According to r2SCAN+rVV10, orthorhombic BiCa2Te4Tl (Cmmm) (remark: without LO-TO splitting) has a top zone-centre optical mode of 188 cm⁻¹. According to r2SCAN+rVV10, GeS2 (Ibam) has a calculated minimum vertical gap between the valence and conduction bands of 2.27 eV. According to G0W0@r2SCAN, trigonal bromine chloride (P3_121) (start: r²SCAN) has a minimum direct band gap Eg (G0W0 on r2SCAN) of 3.19 eV and a direct QP gap minus fundamental QP gap (G_0W_0 from r2SCAN) of 0.04 eV. At the HSE06+D3 level, BiInTeSe2 (P3m1) shows a V/N of 27.4 Å^3/atom. At the r²SCAN level, KLi2Zn2Si2 (R-3m) shows a magnetic moment per atom of 0.00 μB/atom. According to r²SCAN, orthorhombic LaScSe3 (Pnma) has a V/N of 25.9 Å^3/atom. At the r²SCAN level, rhombohedral AlSbTeZn (R3m) shows a V/N of 29.1 Å^3/atom. According to PBEsol, cubic CuPdZn2 (Fm-3m) has a ΔHf of -0.32 eV per atom. According to r2SCAN, static, by perturbation theory, cubic F6O6Sb4Zn3 (I-43m) has a maximum co-polarised NLO coefficient d in the static limit of 1.45 pm/V and a powder-averaged static SHG coefficient of 1.06 pm/V. According to r²SCAN, monoclinic thallium tellurite (P2_1/c) has a V/N of 21.4 Å^3/atom. In the lab, Tl2TeO3 (Pban) shows a volume of 20.07 Å³/atom (diffraction). According to r2SCAN, for one domain at 0 K, LiDyTi2O6 (R3) has an abs(d33) of 18.4 pC/N. At the r²SCAN level, orthorhombic Ba2CuN2Rh (Pmmm) shows a ΔHf of -0.49 eV per atom. At the HSE06 level, KSrTaO4 (P4/nmm) shows a calculated energy band gap of 3.56 eV. According to r²SCAN, TiNbSbO6 (C2) has a calculated energy band gap of 2.57 eV. According to PBEsol, cubic Al5Pd4Si3 (P-43m) has a V/N of 16.3 Å^3/atom. At the PBEsol level, Y2Mo3Sn4 (Immm) shows a D_calc of 7.89 g/cm3 and a total density of states (TDOS) at EF of 0.88 per eV per atom.